First-principles data

Compound & Symmetry & System & Functional & Computed minimum direct energy gap [eV] & experiment \\
\hline
In4GaP4Sb & Imm2 & at 6 GPa & evGW0@r2SCAN & 1.251 & - \\
Na2HfBr2I4 & C2/m & - & HSE06 & 3.316 & - \\
orthorhombic tridymite (SiO$_2$) & No. 20 & +2% equibiaxial strain in (100), other strain components zero & PBEsol & 5.519 & unstrained SiO2 (P42/mnm): optical gap 8.75 eV (single crystal, 290 K, optical absorption threshold) \\
Ba2Mg2SeS3 & Pmm2 & +2% uniaxial strain along [001], other dimensions held & PBEsol & 1.985 & - \\